Q: What does PBEsol give for the anion-first Al4AsSb3-on-AlGaSb2 heterojunction at a strain of −1%?
A: The strain magnitude in the barrier is 0.603 %.

Task: estimate the r2SCAN result for LaIrAgSn2 (space group P4/nmm).
Answer: net spin moment 0.00 Bohr magnetons per atom

Q: What does r2SCAN give for an orthorhombic Sr2MgGe2(0 1 0) slab (space group Cmcm, #63)?
A: The surface energy per unit area is 0.41 J/m2.

Q: What does HSE06 give for fluorite ThO2?
A: The cell volume per atom is 14.5 Å^3/atom.
Experimentally, ThO2 (Fm-3m) has a volume of 14.63 Å³/atom (diffraction).

Q: What does r2SCAN give for tetragonal LaIrSn3 (space group P4/nmm, #129)?
A: The D_calc is 8.92 g/cc, the energy above the lowest-energy combination of other phases is 138 meV per atom, the cohesive energy Ec is 4.69 eV/atom and the density of states at the Fermi level is 0.42 per eV per atom.

Q: What does PBE give for a beta-MoGe2(0 0 1) slab (space group I4/mmm, #139)?
A: The work function is 4.37 eV.

Task: estimate the PBE result for the H3CO–Si(NH)–O–Si–H surface dimer under −1% strain.
Answer: E_strain + E_steric 0.89 eV per dimer and ionisation potential 3.76 eV

Task: estimate the a learned potential, on a structure that the potential relaxed and DFT didn't result for hexagonal LiLaNi (space group P-62m, #189).
Answer: MLIP-relaxed volume (no DFT relaxation) 20.59 Å^3/atom, formation energy from a machine-learning potential on its own relaxed structure without DFT relaxation -0.117 eV/atom and ΔE_MLIP vs. competing phases (MLIP-relaxed, not DFT-relaxed) 79 meV per atom

Q: What does r2SCAN give for Rh7Ir2Au (space group P4/mmm)?
A: The D_calc is 15.22 g/cc, the energy above the lowest-energy combination of other phases is 42 meV per atom, the cohesive energy Ec is 5.53 eV/atom and the density of states at the Fermi level is 1.10 per eV per atom.

Task: estimate the VASP (LDA) result for the junction formed from 60 nm of Si containing 4×10²⁰ P atoms/cm³ over 1×10¹⁸ B atoms/cm³ by a drive-in of 0.001 s at 1250 °C with the interstitial density multiplied by 0.8.
Answer: sheet resistance Rsq 83.6 Ω/sq and active dopant concentration at the surface 35.4 10¹⁹ cm⁻³

Task: estimate the r2SCAN result for NpCu2Ge2 (space group I4/mmm).
Answer: E_form -0.45 eV/atom

Q: What does r2SCAN give for Na3H(OH)2 (space group C2/m)?
A: The net spin moment is 0.00 Bohr magnetons per atom.

Q: What does HSE06 give for defect chalcopyrite HgGa2Se4 (space group I-4, #82)?
A: The calculated electronic band gap is 1.77 eV.
In the lab, HgGa2Se4 (I-4) shows a band gap of 1.95 eV (defect chalcopyrite, 298 K).

Task: estimate the r2SCAN result for tetragonal TbNi2GeP (space group I4mm, #107) (remark: 4f moments left out).
Answer: net spin moment 0.00 Bohr magnetons per atom

Q: What does r2SCAN give for rhombohedral AcTh3N5 (space group R3m, #160)?
A: The E_form is -1.64 eV/atom.

Q: What does r2SCAN give for trigonal Rb2Al2As2O7 (space group P-3m1, #164)?
A: The net spin moment is 0.00 Bohr magnetons per atom.

Task: estimate the r2SCAN result for a hexagonal DyBeSi(10-11) slab (space group P63/mmc, #194).
Answer: surface energy per unit area 1.79 J/m2

Task: estimate the DFT code (PBEsol with a tuned U) result for a hole in corundum In2O3 at strains of +2% and 0%.
Answer: polaron binding energy 0.353 eV, hopping activation energy Ea 0.324 eV and optical detrapping energy 1.62 eV

Q: What does PBEsol give for tetragonal NbPt5Si (space group P4/mmm, #123)?
A: The E_form is -0.69 eV/atom.

Q: What does r2SCAN give for LuPtTe (space group P4/nmm)?
A: The calculated electronic band gap is 0.00 eV.

Q: What does r2SCAN give for orthorhombic CaPbO3 (space group Pnma, #62)?
A: The calculated lowest direct bandgap is 1.22 eV.

Q: What does VASP (PBEsol) give for L1_2-Co3V (V richness = 0)?
A: The average surface energy per unit area is 3.16 J/m2, the spread in electron work function (EWF) is 422 meV and the average surface stress σs is 1.47 N/m.

Task: estimate the learned potential, on a structure that it relaxed and DFT didn't result for a hexagonal Rh6AgGe3Sb(10-11) slab (space group P-6m2, #187).
Answer: ΔE_ads of N* (MLFF energy, MLFF-optimised geometry) -0.37 eV, ΔE_ads of O* (MLFF energy, MLFF-optimised geometry) 0.48 eV and adsorption energy of N relative to that of O from a machine-learned potential (structures relaxed with the same potential) -0.85 eV

Q: What does PBE give for hexagonal CsPt (space group P63/mmc, #194)?
A: The D_calc is 7.16 g/cc, the cohesive energy Ec is 3.16 eV/atom and the density of states at the Fermi level is 0.54 per eV per atom.

Task: estimate the r²SCAN+rVV10 result for tetragonal Zn3Te2Br2 (space group P-4m2, #115).
Answer: E_form -0.70 eV/atom

Task: estimate the r2SCAN result for cubic CaLaNi4 (space group F-43m, #216).
Answer: net spin moment 0.00 Bohr magnetons per atom

Q: What does r2SCAN give for RbCu5S3 (space group Pmma)?
A: The net spin moment is 0.00 Bohr magnetons per atom.

Task: estimate the HSE06 result for rhombohedral Th5N6H2 (space group R-3m, #166).
Answer: calculated lowest direct bandgap 2.84 eV

Task: estimate the VASP (PBE, half hole) result for HS–Si(O)–Si–F dimers at +0.5% strain.
Answer: Si(2p) core-electron binding energy shift at the right atom 0.96 eV

Task: estimate the PBE result for B2 YRh (space group Pm-3m).
Answer: calculated electronic band gap 0.00 eV

Q: What does r2SCAN give for Sc2Au (space group Pnma)?
A: The cell volume per atom is 21.3 Å^3/atom.

Q: What does r2SCAN give for the (112) surface of Ba2Pd2In (space group Immm)?
A: The work function is 2.62 eV.